Calculated properties

[DFT-LDA] CsI2 (C2/m, #12): volume = 48.3 Å³/atom
[PET-OMAD-S (machine-learned potential)] Ga2PBi (P3m1): volume = 25.4 Å³/atom
[r2SCAN+D3(BJ)] SiSe2 (P-3m1, #164): volume = 21.5 Å³/atom [measured: SiSe2 (Ibam): volume = 28.28 Å³/atom (diffraction)]
[r²SCAN] KRbLaYS4 (P2/m): volume = 28.5 Å³/atom
[GGA-PBEsol] In2SeBr4 (I4/mmm): volume = 32.7 Å³/atom
[N12] CdZn2In2O6 (R3m, #160): volume = 13.4 Å³/atom
[GGA-PBEsol] Bi12SnO20 (I23, #197), -3.6% uniaxial strain along [111]: volume = 15.8 Å³/atom
[vdW-DF-cx] Sr2AgAu4Sb3 (P-4m2, #115): volume = 24.3 Å³/atom
[MACE-MPA-0 (machine-learned potential)] Ba3Mg4O7 (Immm) (remark: doubtful: it relaxed to a cell whose proportions differ from the given one's by over 8%): volume = 19.0 Å³/atom
[AM05] IrIn2 (P4/mmm): volume = 19.9 Å³/atom
[GGA-PBEsol] CaIrCuSi2 (I-4m2): volume = 16.1 Å³/atom
[r2SCAN+D3(BJ)] BaKAuF6 (C2, #5): volume = 18.9 Å³/atom
[GGA-PBEsol] InAl3P4 (P-4m2), at 2 GPa: volume = 21.1 Å³/atom
[HISS] CuGa3As2Te2 (P-4m2, #115): volume = 24.7 Å³/atom
[MACE-MPA-0+D3(BJ) (machine-learned potential)] In3Ga5P2As6 (R3m, #160), -0.8% biaxial strain in the (0001) plane: volume = 24.1 Å³/atom
[HSE] Zr3N2 (R-3m, #166): volume = 14.4 Å³/atom